Simulation summary

compound  space group  expt.  functional  result
MoO3  Pbcn  MoO3 (Pnma): electronic permittivity 5 (300 K, average over directions)  HSE06  optical dielectric constant 4.62; wavenumber of the lowest optical phonon at the Γ point 26 cm-1; highest Γ-point phonon frequency including LO–TO splitting 1080 cm-1
Ti₃Sn₂O₁₀  Cmm2, no. 35  -  r2SCANh  optical dielectric constant 5.19; wavenumber of the lowest optical phonon at the Γ point -67 cm-1; highest Γ-point phonon frequency including LO–TO splitting 810 cm-1
CuNbN₂  R3̄m, no. 166  -  r2SCANh  optical dielectric constant 13.20; wavenumber of the lowest optical phonon at the Γ point -25 cm-1; highest Γ-point phonon frequency including LO–TO splitting 790 cm-1
HfVO₄  C2/m, no. 12  -  HSE06, on the structure from r2SCAN+U  optical dielectric constant 4.18
chalcopyrite magnesium silicon phosphide  -  electronic permittivity 7.423 (single crystal, in the basal plane, ellipsometry)  r2SCANh  optical dielectric constant 7.31; wavenumber of the lowest optical phonon at the Γ point 135 cm-1; highest Γ-point phonon frequency including LO–TO splitting 531 cm-1
Li₂Nb₄O₁₁  R3̄c, no. 167  -  r2SCANh  optical dielectric constant 5.12; wavenumber of the lowest optical phonon at the Γ point -79 cm-1; highest Γ-point phonon frequency including LO–TO splitting 910 cm-1
Sr₃WO₆ (tristrontium tungstate)  P2₁/c, no. 14  -  r2SCANh  optical dielectric constant 3.76; wavenumber of the lowest optical phonon at the Γ point 71 cm-1; highest Γ-point phonon frequency including LO–TO splitting 815 cm-1
Sr2NH  R-3m  -  r2SCANh  optical dielectric constant 4.74; wavenumber of the lowest optical phonon at the Γ point 108 cm-1; highest Γ-point phonon frequency including LO–TO splitting 855 cm-1
CsSrSiO₃(OH)  P2₁, no. 4  -  r2SCANh  optical dielectric constant 2.46; wavenumber of the lowest optical phonon at the Γ point 31 cm-1; highest Γ-point phonon frequency including LO–TO splitting 2816 cm-1
Zn₃V₂O₈ (zinc orthovanadate)  Cmce, no. 64  -  r2SCANh  optical dielectric constant 4.30; wavenumber of the lowest optical phonon at the Γ point 100 cm-1; highest Γ-point phonon frequency including LO–TO splitting 953 cm-1
thortveitite-type scandium disilicate  -  -  r²SCAN  optical dielectric constant 3.33; wavenumber of the lowest optical phonon at the Γ point 139 cm-1; highest Γ-point phonon frequency including LO–TO splitting 1226 cm-1; average frequency ω_avg of the polar lattice vibrations 323 cm-1
SbSiTe₃  R3̄, no. 148  -  r²SCAN  optical dielectric constant 15.65
Ba₄Ti₃O₁₀  Fmm2, no. 42  -  r2SCANh  optical dielectric constant 4.70; wavenumber of the lowest optical phonon at the Γ point 65 cm-1; highest Γ-point phonon frequency including LO–TO splitting 689 cm-1
Ba₂Nb₂O₇  Cmcm, no. 63  -  r2SCANh  optical dielectric constant 4.44; wavenumber of the lowest optical phonon at the Γ point -97 cm-1; highest Γ-point phonon frequency including LO–TO splitting 885 cm-1
NaCaP  P6̄2m, no. 189  -  r2SCAN0  optical dielectric constant 6.25; wavenumber of the lowest optical phonon at the Γ point 134 cm-1; highest Γ-point phonon frequency including LO–TO splitting 329 cm-1
MgMnTe₂  P4̄m2, no. 115  -  PBEsol+U, on the structure from r2SCAN  optical dielectric constant 6.12